{"compound": "Ti₄Ni₄In₂BiSb", "space_group": "I4̄", "method": "PBEsol", "volume [Å³/atom]": 17}
{"compound": "ordered Cd₀.₇₅Zn₀.₂₅O", "space_group": "P4̄3m", "method": "r2SCAN", "volume [Å³/atom]": 15}
{"compound": "copper indium diselenide", "space_group": "P4̄m2", "method": "PBEsol", "volume [Å³/atom]": 24, "expt.": "CuInSe2 (I-42d): volume = 24.24 Å³/atom (diffraction)"}
{"compound": "vanadium", "space_group": "Pm3̄n", "method": "HSE06", "volume [Å³/atom]": 13, "expt.": "V (Im-3m): volume = 13.88 Å³/atom (diffraction)"}
{"compound": "CoNi₂", "space_group": "I4/mmm", "system": "(001) plane strained biaxially by -0.5%", "method": "EAM (force field)", "volume [Å³/atom]": 12}
{"compound": "Ba2FeH6", "space_group": "Fm-3m", "method": "WC", "volume [Å³/atom]": 13}
{"compound": "ordered ZrIn₀.₅Al₀.₅", "space_group": "P4/mmm", "system": "(100) plane strained biaxially by -1%", "method": "PBEsol", "volume [Å³/atom]": 20}
{"compound": "manganese(II) hexafluorotitanate", "space_group": "Fm3̄m", "method": "r2SCAN", "volume [Å³/atom]": 16}
{"compound": "K₃ClI₂", "space_group": "P3̄m1", "method": "PBEsol+D3", "volume [Å³/atom]": 38}
{"compound": "Cu₂AlBSe₄", "space_group": "I4̄", "method": "rVV10+U", "volume [Å³/atom]": 20}
{"compound": "H4SnP2F2", "space_group": "C2/m", "system": "-2% biaxial strain in the (001) plane", "method": "rVV10", "volume [Å³/atom]": 14}
{"compound": "Mg2HgZn2O5", "space_group": "R3m", "system": "at 3 GPa", "method": "PBEsol", "volume [Å³/atom]": 12}